* Al2TeS2 in I41md: HSE06 with spin-orbit coupling calculated band gap 3.46 eV
* PbF2 in P4/nmm: PBE0 calculated band gap 6.04 eV [measured: PbF2 (CaF2 type, Fm-3m): band gap 5.0 eV (approximate)]
* RbBF$_4$ in No. 216, start: r²SCAN: GW (G0W0 from r2SCAN) calculated band gap 12.45 eV
* V$_6$NiSb in No. 200: r2SCAN meta-GGA calculated band gap 0.00 eV
* WOI$_3$ in No. 136: r2SCAN+U+rVV10 calculated band gap 0.68 eV
* V$_5$N$_4$ in No. 87: r2SCAN meta-GGA calculated band gap 0.00 eV [measured: VN0.80 (alloy): band gap 0 eV (metallic, no gap)]
* PbIBr in No. 62: G0W0 with spin-orbit coupling calculated band gap 3.17 eV
* PbThF$_6$ in No. 51: HSE06 hybrid DFT calculated band gap 6.92 eV
* KSbSe$_2$ in No. 2: HSEsol calculated band gap 2.05 eV
* Ba2MgMoO6 in P-3m1, start: r²SCAN: GW (G0W0 from r2SCAN) calculated band gap 3.96 eV [measured: Ba2MgMoO6 (Fm-3m): band gap 2.7 eV (powder, diffuse reflectance)]
* Ba$_3$UN$_4$ in No. 42: r2SCAN+rVV10 calculated band gap 0.82 eV
* BaAc2Bi2S in P-3m1: HSE06 hybrid DFT calculated band gap 0.00 eV
* YBiTe3 in R-3m: HSE06 hybrid DFT calculated band gap 1.03 eV
* NbMo$_3$Be$_3$ in No. 187: r2SCAN+rVV10 calculated band gap 0.00 eV
* ThRu4P12 in Im-3: HSE06 hybrid DFT calculated band gap 0.38 eV
* HfOS in No. 198: r2SCAN meta-GGA calculated band gap 3.29 eV
* Na$_3$YCl$_6$ in No. 148: HSE06 hybrid DFT calculated band gap 6.80 eV
* ThCu2P2 in P-3m1: r2SCAN meta-GGA calculated band gap 0.24 eV
* SrHgTe$_2$ in No. 160: r2SCAN+rVV10 calculated band gap 0.37 eV
* CsRbPbI6 in F-43m: HSE06 hybrid DFT calculated band gap 0.00 eV
* UNBr in No. 129: HSE06 hybrid DFT calculated band gap 1.68 eV
* LiTl2CoCl6 in Fm-3m: HSE06 hybrid DFT calculated band gap 2.37 eV
* Sr2Cu3O5 in Cmmm: r2SCAN+rVV10 calculated band gap 0.60 eV
* Na$_2$Mg$_3$Cl$_8$ in No. 166: HSE06 hybrid DFT calculated band gap 6.67 eV
* CaThSi$_2$Se$_6$ in No. 146: HSE06 hybrid DFT calculated band gap 2.30 eV
* KBrF$_6$ in No. 216: PBE0 calculated band gap 5.97 eV
* LaLuO2F2 in P2/c: DFT (PBEsol) calculated band gap 4.67 eV
* LiLu$_2$Sb$_3$ in No. 194: HSE06 hybrid DFT calculated band gap 0.00 eV
* PdBrCl in R-3: HSE06 hybrid DFT calculated band gap 2.26 eV
* NO$_2$I in No. 11: HSE06 hybrid DFT calculated band gap 2.87 eV
* RuPS in No. 14, start: HSE06: GW (G0W0 from HSE06) calculated band gap 2.05 eV
* B1 LiF: an optimally tuned hybrid calculated band gap 15.23 eV [measured: band gap 13.7 eV (single crystal, direct)]